[PBE] ordered Sn0.5Ge0.5 [I-4m2, no. 119], (110) biaxial strain, ε = -1%: strain perpendicular to the (110) plane = 0.559 %
[LDA] TaZrSe4 [P-3m1, no. 164], same cell size and shape as TaMoSe4: density of electronic states g(E) within roughly 0.4 eV on either side of the Fermi level = 0.641 states/eV per atom
[PBE0] Ba4Nb2O9 [P63/m, no. 176]: calculated E_gap = 5.9 eV
[LDA] HfMoN2 [P-3m1, no. 164], (0001) biaxial strain, ε = -1%: strain perpendicular to the (0001) plane = 0.516 %
[HSE06@PBE] SnS, ultrathin sheet: calculated E_gap = 1.8 eV
[PBEsol] CuInSSe [Pmm2, no. 25]: volume per atom = 22 Å³ per atom
[LDA] ordered In0.5Ga0.5Te, ultrathin sheet (remark: doubtful): m_e* = 0.12 m_e
[SevenNet-l3i5 (machine-learned potential)] SiC [R-3m, no. 166]: volume per atom = 11 Å³ per atom [measured: SiC (24-layer polytype, R3m): volume 10.37 Å³/atom (diffraction)]